According to PET-MAD-S 1.6 (machine-learned potential), MgLaIrGe2 [I-4m2] (+3.6% uniaxial strain along [001]) has a mean atomic volume of 19.8 Å³/atom.

According to DFT (r2SCAN), Cd2Zn5Te7 [#160] has an electron effective mass of 0.10 m_0.

According to DFT (PBEsol), Zn4ScGaO7 [#194] has an elastic stiffness c33 of 262.8 GPa, an elastic stiffness c44 of 45.19 GPa, a Poisson's ratio ν_H in the Hill approximation of 0.351, a longitudinal sound speed in the polycrystalline material of 6.583 km s⁻¹, a polycrystalline shear wave velocity of 3.157 km s⁻¹ and a Debye temperature from elastic wave velocities of 467.4 K.

According to DFT-LDA, La2Au6Tl [#164] has a DOS within ~0.2 eV of E_F of 0.437 states/eV per atom.

According to DFT (r2SCAN), Co5Si3 [#65] has a mean atomic volume of 10.3 Å³/atom.

According to hybrid DFT (HSE06), WC-type ZrSe has an E_f of -1.59 eV per atom.

According to DSH, vacancy-ordered double perovskite Cs2PtCl6 has a computed E_g (direct) of 5.140 eV. In the lab, it shows an optical gap of 2.16 eV (powder).

At the BEEF-vdW level, SnAu2SbBi2 [#8] shows a computed band gap E_g of 0.00 eV.

According to DFT-LDA, Au2InSn [R-3m] has a DOS within ~0.2 eV of E_F of 0.415 states/eV per atom and a mean carrier speed at the Fermi energy of 11.61 10⁵ m/s.

At the rev-vdW-DF2 level, orthorhombic CuGeO3 (+4.5% shear, axes [001] and [100]) shows a DOS within ~0.2 eV of E_F of 0.251 states/eV per atom, a spin polarization near the Fermi level of -43.54 %, a maximum spin magnetic moment on a single atom of 0.594 μ_B, a strain energy of 1.800 meV per atom and a τ_shear of 1.042 GPa.

According to N12, CaBiSe2Br [#12] (biaxially strained by -1.5% in the (001) plane) has an electron effective mass of 0.30 m_0.

At the PET-OMAD-S (machine-learned potential) level, B8 BaO (at a pressure of 4 GPa) shows a mean atomic volume of 19.2 Å³/atom.

According to PET-OMat-S (machine-learned potential), TaSi7C8 [P3m1] has a minimum optical phonon frequency ω_min at the Γ point (imaginary modes negative) of 55.05 cm⁻¹.

According to PBEsol+DMFT, NiSi2 [#12] (in the PtSi2 lattice) has a maximum long-time d-shell magnetic moment in the paramagnetic phase of 0.041 μ_B, a max. instantaneous d moment of 1.002 μ_B and a quasiparticle mass enhancement factor m*/m_b of 1.125.

At the DFT (PBEsol) level, Mg3BN3 [#123] (biaxially strained by +0.75% in the (100) plane) shows a strain energy of 1.091 meV per atom and a direction-averaged in-plane stress σ_ip (positive for tension) of 2.330 GPa.

At the DFT (r2SCAN) level, Mo2Si3 [#116] shows an E_f of -0.07 eV per atom.